Simulation summary

formula & space group & case & theory & remark & result & lab value \\
\hline
NiAs-type MgTe & P63/mmc & - & rSCAN & - & calculated largest spacing between adjacent energy levels near the Fermi level 1.295 eV; calculated gap between the highest occupied and lowest unoccupied levels 1.295 eV & MgTe (zincblende, F-43m): band gap 3.4 eV (direct, low temperature) \\
rhombohedral ScBi₂AlO₆ & R3 & - & DFT-HSE06 & - & calculated largest spacing between adjacent energy levels near the Fermi level 4.127 eV; calculated gap between the highest occupied and lowest unoccupied levels 4.127 eV & - \\
gallium monoselenide & - & neutral gallium-on-selenium antisite (Ga_Se) in a sheet, 36-atom simulation cell & DFT-PBEsol & - & calculated largest spacing between adjacent energy levels near the Fermi level 0.821 eV; calculated gap between the highest occupied and lowest unoccupied levels 0.000 eV & - \\
cubic ordered Al₀.₇₅In₀.₂₅P & P-43m & neutral indium-on-aluminum antisite (In_Al), 32-atom simulation cell & PBE+D3(BJ) & - & calculated largest spacing between adjacent energy levels near the Fermi level 1.731 eV; calculated gap between the highest occupied and lowest unoccupied levels 1.731 eV & - \\
orthorhombic ordered Sn₀.₁₂₅Si₀.₈₇₅ & Pmm2 & - & DFT-PBE & - & calculated largest spacing between adjacent energy levels near the Fermi level 0.307 eV; calculated gap between the highest occupied and lowest unoccupied levels 0.307 eV & - \\
GaAlN2 & Cm & - & HSE06@PBE & - & calculated largest spacing between adjacent energy levels near the Fermi level 4.106 eV; calculated gap between the highest occupied and lowest unoccupied levels 4.106 eV & - \\
trigonal In₅AlN₆ & P3m1 & - & B3LYP & - & calculated largest spacing between adjacent energy levels near the Fermi level 1.535 eV; calculated gap between the highest occupied and lowest unoccupied levels 1.535 eV & - \\
AgBiMo2O8 & I-4 & V substituting for Mo (site 1 of 2), 1 in 4 & DFT-r2SCAN & - & calculated largest spacing between adjacent energy levels near the Fermi level 2.441 eV; calculated gap between the highest occupied and lowest unoccupied levels 0.000 eV & - \\
rhombohedral thallous hexafluorophosphate & R-3m & potassium at the thallium position (K_Tl), 1 in every 4 substituted & HSE06@PBE & - & calculated largest spacing between adjacent energy levels near the Fermi level 7.288 eV; calculated gap between the highest occupied and lowest unoccupied levels 7.288 eV & - \\
Ge3Si3N8 & C2 & neutral Ge vacancy (site 2 of 2), 28-atom cell & optB88-vdW & - & calculated largest spacing between adjacent energy levels near the Fermi level 2.139 eV; calculated gap between the highest occupied and lowest unoccupied levels 0.000 eV & - \\
beta-plumbous oxide & Pbcm & - & HSE06@PBE & - & calculated largest spacing between adjacent energy levels near the Fermi level 2.901 eV; calculated gap between the highest occupied and lowest unoccupied levels 2.901 eV & band gap 2.67 eV (orthorhombic, 300 K, indirect) \\
rutile SnO2 & P42/mnm & neutral O vacancy, 24-atom cell & HSE06@PBE & - & calculated largest spacing between adjacent energy levels near the Fermi level 1.776 eV; calculated gap between the highest occupied and lowest unoccupied levels 1.776 eV & undoped SnO2 (P42/mnm): band gap 3.59 eV \\
tetragonal InGa₂As₃ & I-4m2 & titanium at the indium position (Ti_In), 1 in every 5 substituted & DFT-PBEsol & - & calculated largest spacing between adjacent energy levels near the Fermi level 0.567 eV; calculated gap between the highest occupied and lowest unoccupied levels 0.000 eV & - \\
trigonal Cd₂HgSeTe₂ & P3m1 & arsenic at the selenium position (As_Se), 1 in every 4 substituted & revPBE & - & calculated largest spacing between adjacent energy levels near the Fermi level 0.270 eV; calculated gap between the highest occupied and lowest unoccupied levels 0.000 eV & - \\
zinc blende indium monophosphide & - & neutral phosphorus monovacancy (V_P), 32-atom simulation cell & DFT-HSE06 & - & calculated largest spacing between adjacent energy levels near the Fermi level 1.256 eV; calculated gap between the highest occupied and lowest unoccupied levels 0.000 eV; net μ_spin per cell 1 μ_B; maximum local spin moment 0.023 μ_B & undoped InP (F-43m): band gap 1.34 eV (298 K) \\
monoclinic WSeTe & Cm & neutral tellurium monovacancy (V_Te) (site 2 of 4), 24-atom simulation cell & DFT-HSE06 & - & calculated largest spacing between adjacent energy levels near the Fermi level 0.664 eV; calculated gap between the highest occupied and lowest unoccupied levels 0.664 eV & - \\
trigonal InGa₂P₂As & P3m1 & - & PBE+D4 & - & calculated largest spacing between adjacent energy levels near the Fermi level 0.620 eV; calculated gap between the highest occupied and lowest unoccupied levels 0.620 eV & - \\
monoclinic MgCu₂O₄ & C2/c & neutral copper-on-magnesium antisite (Cu_Mg), 28-atom simulation cell & DFT-r2SCAN & - & calculated largest spacing between adjacent energy levels near the Fermi level 0.203 eV; calculated gap between the highest occupied and lowest unoccupied levels 0.203 eV & - \\
tetragonal ordered Hf₀.₅Zr₀.₅O₂ & I4₁/a & - & DFT-PBE & - & calculated largest spacing between adjacent energy levels near the Fermi level 4.295 eV; calculated gap between the highest occupied and lowest unoccupied levels 4.295 eV & - \\
Ti2Si3C5 & P3m1 & - & DFT-HSE06 & - & calculated largest spacing between adjacent energy levels near the Fermi level 1.949 eV; calculated gap between the highest occupied and lowest unoccupied levels 1.949 eV & - \\
chalcopyrite silver aluminum ditelluride & - & - & vdW-DF & - & calculated largest spacing between adjacent energy levels near the Fermi level 1.388 eV; calculated gap between the highest occupied and lowest unoccupied levels 1.388 eV & band gap 2.3 eV \\
monoclinic GeSi₂N₄ & Pm & neutral nitrogen monovacancy (V_N) (site 5 of 8), 28-atom simulation cell & PBE0 & doubtful: the run may have ended in a false, metastable or unconverged electronic or spin state & calculated largest spacing between adjacent energy levels near the Fermi level 2.159 eV; calculated gap between the highest occupied and lowest unoccupied levels 0.000 eV; net μ_spin per cell 0.250 μ_B; maximum local spin moment 0.052 μ_B & - \\
tetragonal zirconium oxide sulfide & P4/nmm & lutetium at the zirconium position (Lu_Zr), 1 in every 8 substituted & r2SCAN+D3(BJ) & - & calculated largest spacing between adjacent energy levels near the Fermi level 1.387 eV; calculated gap between the highest occupied and lowest unoccupied levels 0.000 eV & - \\
monoclinic MgCd₄ZnTe₆ & Cm & indium at the cadmium position (In_Cd) (site 4 of 4), 1 in every 12 substituted & DFT-r2SCAN & - & calculated largest spacing between adjacent energy levels near the Fermi level 1.072 eV; calculated gap between the highest occupied and lowest unoccupied levels 0.000 eV & - \\